Calculated properties

## TiSnSe4 in P21/m, sheet, 2 layers
LDA results
energy of cleavage: 0.26 J/m2

## Al2BN3, nanosheet
revPBE+D3(BJ) results
calculated bandgap energy: 3.26 eV

## CoAuGe2 in Pmn21
MACE-MPA-0 (machine-learned potential) results
G_H: 32.19 GPa
isotropic Young's modulus in the Voigt–Reuss–Hill (VRH) scheme: 86.86 GPa

## Ga2Al3P3As2 in Imm2, (100) surface, 5.9 Å film
LDA results
remark: doubtful: it includes the strain energy of another functional's geometry
surface energy γ: 1.03 J/m2

## LiZnP in F-43m, no. 216, magnesium substitutional on lithium, 1 out of 16
r2SCAN results
substitution energy: 2.06 eV

## Sc2AlN3 in P-3m1, no. 164, oxygen substitutional on nitrogen (next to 3 Al and 3 Sc), 1 out of 12
SevenNet-0+D3(BJ) (machine-learned potential) results
substitution energy: -3.01 eV

## AgTaO3 in R-3c, no. 167, neutral silver-on-tantalum antisite, pure-element reservoirs, 30-atom supercell
PET-OMAD-S (machine-learned potential) results
formation enthalpy: 11.42 eV

## Na5Cl4Br in C2/m
HSE06+D3(BJ) results
calculated largest E_g near the Fermi energy: 5.588 eV
calculated ε(lowest unoccupied) − ε(highest occupied): 5.588 eV

## TaNb2C3 in Immm, (001) surface, 4.8 Å film
vdW-DF-cx results
density of electronic states g(E) within roughly 0.2 eV on either side of the Fermi level: 0.651 states/eV per atom

## TiTaRu2 in P4/mmm, no. 123
PBEsol results
unit cell dimension a: 3.068 Å
cell length c: 6.286 Å
mass density: 12.09 g/cc
average nearest-neighbor distance: 2.661 Å
shortest interatomic distance d_min: 2.643 Å

## Mg4ZnO5, thin film exposing the (100) face, parent-cubic {211} orientation, thickness of about 9 Å, with replacement of the outermost magnesium by tin
HSE06@PBE results
ionization potential (IP): 6.59 eV

## WMoGe2Si2 in C2/m, no. 12
PBEsol results
formation enthalpy: -0.31 eV per atom

## Hf2Mo2CN in Cmmm, no. 65
PET-OMat-S (machine-learned potential) results
V/N: 14.1 Å³ per atom

## PrAg2Si2 in I4/mmm, no. 139
PBE results
V/N: 19.4 Å³ per atom
measured: volume = 19.15 Å³/atom (diffraction)

## Hf2Ta3Nb3C8 in Cm
TPSS results
density of electronic states g(E) within roughly 0.4 eV on either side of the Fermi level: 0.314 states/eV per atom

## GaAlN2 (010) in Pmc2_1, no. 26, film thickness 5.4 Å
PBE0@PBE results
calculated bandgap energy: 4.26 eV